* SrMgSnSe₄ in Fdd2, on the r2SCAN+rVV10 structure: G0W0 from r2SCAN, plus r2SCAN's shift by spin-orbit coupling calculated band gap 3.34 eV [measured: SrMgSnSe4 (orthorhombic): band gap 1.8 eV]
* Cs₂CdSn₃Se₈ in P2₁2₁2₁: HSE06+D3 calculated least direct gap 1.97 eV [measured: band gap 2.16 eV (orthorhombic)]
* B2 CoAl: r2SCAN+D4 isotropic shear modulus 141 GPa, isotropic Young's modulus 336 GPa, isotropic Poisson's ratio 0.193, elastic constant C11 333 GPa, elastic constant C12 108 GPa, elastic constant C13 108 GPa [measured: Young's modulus 294 GPa (B2)]
* sperrylite (PtAs₂): RPBE volume 18.9 Å³ per atom [measured: volume 17.70 Å³/atom (diffraction)]
* Tb3Fe5O12 in Ia-3d: revPBE (remark: 4f moments left out) net magnetic moment 0.25 μB per atom [measured: saturation moment per atom 0.91 μB (garnet)]
* vaesite (NiS₂): PBE+U spin moment of Ni 1.51 μB [measured: ordered moment 1.17 μB (for Ni, 4.2 K, neutron powder diffraction)]
* delta′-LiAl₃ in Pm3̄m: AM05 elastic constant C33 139 GPa, elastic constant C44 44.6 GPa, elastic constant C66 44.6 GPa
* NiWO₄ in P2/c: revPBE+D3 (remark: D3 may have made this false; the highest polar mode's) TO phonon at Γ 811 cm⁻¹
* Bi₂Ga₄O₉ in Pbam: rVV10 elastic constant C33 192 GPa, elastic constant C44 57.7 GPa, elastic constant C66 66.2 GPa
* Ce₁₅B₈N₂₅ in R3̄c: r2SCAN+D3 volume 12.6 Å³ per atom [measured: volume 13.38 Å³/atom (diffraction)]
* MnB₄ in P2₁/c: BLYP net magnetic moment 0.00 μB per atom
* KAg₂SbS₄ in I4̄2m, on the r2SCAN+rVV10 structure: r2SCANh calculated band gap 1.23 eV
* Ru₂Ge₃ in P4̄c2, on the r2SCAN structure: PBE0 calculated least direct gap 1.41 eV [measured: band gap 0.34 eV (tetragonal high-temperature phase, high-temperature phase, gap derived from resistivity, resistivity vs temperature)]
* chalcopyrite CuGaSe₂ in I4̄2d: vdW-DF3-opt2 isotropic shear modulus 28.0 GPa, isotropic Young's modulus 73.3 GPa, isotropic Poisson's ratio 0.311, elastic constant C11 87.9 GPa, elastic constant C12 53.3 GPa, elastic constant C13 53.1 GPa
* chalcopyrite ZnSnAs₂: revPBE isotropic shear modulus 29.7 GPa, isotropic Young's modulus 74.1 GPa, isotropic Poisson's ratio 0.249, elastic constant C11 75.4 GPa, elastic constant C12 35.9 GPa, elastic constant C13 35.8 GPa [measured: Young's modulus 97.7 GPa]
* Tl₃PS₄ in Pnma: optB86b-vdW volume 26.7 Å³ per atom [measured: volume 26.53 Å³/atom (diffraction)]